Calculated properties

Q: What does r²SCAN give for V2FeIr (P-3c1)?
A: The volume is 13.2 Å³/atom.

Task: estimate the r2SCAN+U result for IrCo2O4 (C2/m).
Answer: volume 11.3 Å³/atom

Task: estimate the r²SCAN result for GaCoMn2 (P4/mmm).
Answer: volume 13.0 Å³/atom

Task: estimate the r2SCAN+rVV10 result for Y3NTe3 (Imm2).
Answer: volume 31.3 Å³/atom

Task: estimate the HSE06+D3 result for MgNiFeSnSe4 (P63mc).
Answer: volume 19.7 Å³/atom

Q: What does r²SCAN give for GaScO2 (P21/c)?
A: The volume is 13.4 Å³/atom.

Task: estimate the rev-vdW-DF2 result for Pd3As2S6 (P-3m1).
Answer: volume 20.1 Å³/atom

Task: estimate the r²SCAN result for ZrTi2Ni3As (Cmcm).
Answer: volume 14.8 Å³/atom

Q: What does r2SCAN+U give for NiKO2 (P21/c)?
A: The volume is 11.7 Å³/atom.

Experiment gives Ag2Se (P212121) a volume of 19.80 Å³/atom (diffraction).
Task: estimate the r2SCAN+rVV10 result for Ag2Se (P4/nmm).
Answer: volume 19.5 Å³/atom

Task: estimate the HSE06 result for Fe2PbO4 (Ama2).
Answer: volume 15.7 Å³/atom

Q: What does r2SCAN+rVV10 give for Ni2CoZrP (I-4m2)?
A: The volume is 12.4 Å³/atom.